Ga2SSe [C2/m], 2D sheet, 2-layer-thick film | PBE+D3(BJ) | cleaving energy: 0.29 J m⁻²
GeSi [Cmc21] | DFT-r2SCAN | volume: 21.3 Å³ per atom
Mg2SSe [P4/mmm] | DFT-HSE06 (remark: doubtful: it includes the strain energy of another functional's geometry) | mixing energy relative to MgS and MgSe in the Fm-3m structure: 22.24 meV/atom
PbGe3 [P63mc], In substituting for Pb, 1 in 8 | DFT-PBE (remark: doubtful) | electronic density of states near the Fermi level (within about 0.4 eV): 0.146 states/eV per atom
vacancy-ordered double perovskite Cl6Rb2W [Fm-3m] | DFT-PBEsol (remark: doubtful: the average over energy may be far from the value at the Fermi level itself, and can even change the other way) | electronic density of states near the Fermi level (within about 0.4 eV): 0.749 states/eV per atom
Al2GaO6Sc [R3] | MACE-MPA-0 (machine-learned potential) | Voigt–Reuss–Hill shear modulus: 98.01 GPa | Young's modulus (Voigt–Reuss–Hill average): 252.4 GPa | elastic constant C11: 367.1 GPa | elastic constant C12: 158.6 GPa | elastic constant C13: 110.2 GPa | elastic constant C33: 306.2 GPa
Zn4TeSe3 [P-43m], In substituting for Zn, 1 in 16 | DFT-PBEsol | max. atomic spin moment ms: 0.252 Bohr magnetons
ThCl4 [I41/amd], (110) surface, 14.9 Å film | DFT-r2SCAN | mean NN distance: 2.701 angstrom | vertical distance between the film's topmost and bottommost nuclei: 15.29 angstrom | shortest interatomic distance d_min: 2.549 angstrom
body-centered cubic wolfram, (111)-oriented surface, 21.1 Å thick film | AM05 | total DOS at the Fermi energy: 0.387 states/eV per atom
LuScAsP [I-4m2] | DFT-PBE | volume: 21.0 Å³ per atom
GaIn2PSb2 [Imm2], (010)-oriented surface, 20.0 Å thick film | DFT-PBEsol | vacuum work function: 4.49 eV
barium metatantalate [Pbam] | DFT-PBEsol | harmonic mean of the directional hole effective masses: 1.732 m_e | Voigt–Reuss–Hill shear modulus: 67.84 GPa | Young's modulus (Voigt–Reuss–Hill average): 173.9 GPa
GeSb2Se2Te2 [R3m] | rev-vdW-DF2 (remark: doubtful: the gap is so narrow that the bands may be inverted) | electron effective mass: 0.13 m_e
rock-salt europous oxide, (001)-oriented surface, 9.9 Å thick film | DFT-PBEsol | max. atomic spin moment ms: 6.519 Bohr magnetons
Al8Co3 [C2/m], (100)-oriented surface, 8.0 Å thick film | DFT-PBE | electronic density of states near the Fermi level (within about 0.2 eV): 0.431 states/eV per atom
As [Pm-3m] | MACE-MPA-0 (machine-learned potential) | K0: 84 GPa; vs experiment: As (R-3m): bulk modulus = 59 GPa
Mo2Si8TaW [Pmmm] | DFT (LDA) | electronic density of states near the Fermi level (within about 0.4 eV): 0.222 states/eV per atom
rock-salt CaTe [Fm-3m], (110) surface, 6.7 Å film | LAK | calculated energy band gap: 1.19 eV; vs experiment: bulk CaTe (Fm-3m): optical gap = 4.1 eV
Ga3PSb2 [I-4m2], (100)-oriented surface, 8.5 Å thick film | r2SCAN+D3(BJ) (remark: doubtful: it includes the strain energy of another functional's geometry) | surface energy per unit area: 0.72 J m⁻²
Ge9Si7 [Pm], neutral Ge vacancy (site 5 of 9), 32-atom cell, Ge-rich | DFT (LDA) (remark: doubtful: it includes the strain energy of another functional's geometry) | formation energy E_f: 2.43 eV
WTaS3Se [P3m1], neutral Cu interstitial, 36-atom cell | r2SCAN+D3(BJ) | maximum displacement of a host atom from its unrelaxed position: 0.190 angstrom
zinc-blende InSb [F-43m] | DFT-PBE | lattice constant a: 6.637 angstrom | ρ: 5.374 g/cm3 | mean NN distance: 2.874 angstrom | In–neighbour distance averaged over the 4 closest atoms: 2.874 angstrom; vs experiment: a = 6.48 Å (cubic), density = 5.775 g/cm³ (298 K)
Pt2Se6V [C2/m], 2D sheet, 2-layer-thick film | PBE+D3(BJ) | max. atomic spin moment ms: 1.156 Bohr magnetons
GeN4Si2 [P1], neutral N vacancy (site 6 of 16), 28-atom host supercell | DFT-r2SCAN | total spin moment ms of the cell: 1 Bohr magnetons | max. atomic spin moment ms: 0.234 Bohr magnetons